{"formula": "BaY", "sg": "P-3m1", "xc": "PBEsol", "average volume per atom [Å^3/atom]": 40.0}
{"formula": "LaCuS2", "sg": "P3m1", "xc": "optB88-vdW", "average volume per atom [Å^3/atom]": 23.1, "experiment": "LaCuS2 (P21/c): volume = 20.86 Å³/atom (diffraction)"}
{"formula": "Ga6N2P3As", "sg": "P3m1", "xc": "LDA", "average volume per atom [Å^3/atom]": 17.1}
{"formula": "SnPb3C2Ge2", "sg": "Pmm2", "case": "-0.8% biaxial strain in the (001) plane", "xc": "r²SCAN", "average volume per atom [Å^3/atom]": 24.0}
{"formula": "InGa2AlSb2As2", "sg": "Cm", "case": "uniaxial strain ∥ [001]: -2%", "xc": "SevenNet-0 (machine-learned potential)", "average volume per atom [Å^3/atom]": 28.0}
{"formula": "MoTa2V3C3", "sg": "P3m1", "xc": "PET-OMat-S (machine-learned potential)", "average volume per atom [Å^3/atom]": 12.2}
{"formula": "Hf2TiFe6Sn3", "sg": "Immm", "xc": "HSE06", "average volume per atom [Å^3/atom]": 14.1}
{"formula": "HfTe2", "sg": "P-3m1", "case": "P = 1 GPa", "xc": "r2SCAN+D3(BJ)", "average volume per atom [Å^3/atom]": 29.7}
{"formula": "Cs4SSe", "sg": "R-3m", "xc": "r²SCAN", "average volume per atom [Å^3/atom]": 47.8}
{"formula": "Cs2PbCl2At2", "sg": "I4/mmm", "case": "uniaxial strain ∥ [110]: +2%", "xc": "PBEsol", "average volume per atom [Å^3/atom]": 44.0}
{"formula": "RbBrF6", "sg": "R-3m", "case": "-1.5% equibiaxial strain in (10-10)", "xc": "WC", "average volume per atom [Å^3/atom]": 16.5}
{"formula": "ZnTiF6", "sg": "Fm-3m", "xc": "PET-MAD-S 1.6 (machine-learned potential)", "average volume per atom [Å^3/atom]": 14.6}